{"formula": "Hf4Zr4Mo3WIr4", "sg": "P-43m", "xc": "PET-MAD-S 1.6 (machine-learned potential)", "volume [Å³ per atom]": 17.8}
{"formula": "LaScOSe2", "sg": "P4/nmm", "xc": "GGA-PBEsol", "volume [Å³ per atom]": 21.5}
{"formula": "Rb2CsNbO4", "sg": "I-42m", "xc": "PBE0", "volume [Å³ per atom]": 25.3}
{"formula": "YPo", "sg": "R-3m", "xc": "TM", "volume [Å³ per atom]": 30.9, "experimental value": "YPo (Fm-3m): volume = 30.53 Å³/atom (diffraction)"}
{"formula": "Cd4MgS3Te2", "sg": "Cm", "xc": "GGA-PBEsol", "volume [Å³ per atom]": 27.9}
{"formula": "CoPt2Ni9", "sg": "P-3m1", "case": "+0.5% biaxial strain in the (0001) plane", "xc": "r²SCAN", "volume [Å³ per atom]": 11.6}
{"formula": "In4Pb", "sg": "P-3m1", "xc": "r²SCAN", "volume [Å³ per atom]": 27.5}
{"formula": "Hf6CN2", "sg": "P-31m", "case": "-0.5% biaxial strain in the (10-10) plane", "xc": "SevenNet-0 (machine-learned potential)", "volume [Å³ per atom]": 15.7}
{"formula": "ScBi3Sb2S9", "sg": "P3m1", "xc": "HSE06+D3", "volume [Å³ per atom]": 24.9}
{"formula": "Li2MoO4", "sg": "Fd-3m", "xc": "GGA-PBEsol", "volume [Å³ per atom]": 10.5, "experimental value": "Li2MoO4 (R-3): volume = 13.49 Å³/atom (150 K, diffraction)"}
{"formula": "Al4ZrGeS10", "sg": "Amm2", "xc": "SevenNet-0 (machine-learned potential)", "volume [Å³ per atom]": 21.3}
{"formula": "GaAlNSb", "sg": "P3m1", "xc": "GGA-PBEsol", "volume [Å³ per atom]": 18.6}
{"formula": "ZrTaSTe3", "sg": "P3m1", "case": "-1.5% biaxial strain in the (0001) plane", "xc": "HSE06+D3(BJ)", "volume [Å³ per atom]": 23.6}
{"formula": "Pt5S8Se2", "sg": "P-3m1", "case": "at 2 GPa", "xc": "HSE06+D3", "volume [Å³ per atom]": 17.7}
{"formula": "LaSc2Si4", "sg": "Immm", "case": "-1% biaxial strain in the (001) plane", "xc": "r²SCAN", "volume [Å³ per atom]": 19.3}
{"formula": "InGa6N7", "sg": "R3m", "xc": "r²SCAN", "volume [Å³ per atom]": 12.0}